Computed values

* LaCoGe [No. 129], no spin: r2SCAN mean atomic volume 20.7 Å³ per atom; vs lab value: LaCoGe (P4/nmm): volume = 20.60 Å³/atom (diffraction)
* O3-NaFeO₂, neutral O-site vacancy, O-rich: r²SCAN+U E_form 4.43 eV
* ilmenite-type LiTaO₃: r2SCAN mean atomic volume 11.2 Å³ per atom; vs lab value: LiTaO3 (R3c): volume = 10.56 Å³/atom (diffraction)
* Ba₂IrGa(210) surface [No. 62]: r2SCAN (remark: perhaps lowered by a distortion) surface energy per unit area 0.44 J m-2